Calculated properties

| Formula | Symmetry | System | Theory | Remark | Result | measured |
|---|---|---|---|---|---|---|
| TiPt₃ | I4/mmm | (100)-oriented surface, 9.7 Å thin film | HISS | - | work function Φ 4.67 eV | TiPt3 (Pm-3m): work function 5.02 eV (single crystal, (111) face, ultraviolet photoelectron spectroscopy) |
| Ta₃NbC₂N₂ | P6̄m2 | (112̄0)-oriented surface, 4.5 Å thin film | hybrid DFT (HSE06) | - | calculated band gap 0.00 eV | - |
| Rb2PdN2O4Cl2 | Cmce | (100) surface, 7.6 Å film | r²SCAN+SOC | - | ionization energy 5.26 eV | - |
| zinc-blende CdTe | F-43m | Pd substituting for Cd, 1 in 16 | r²SCAN+rVV10 | doubtful | M_tot per cell 0.250 μB; highest spin magnetic moment among all atomic sites 0.083 μB | - |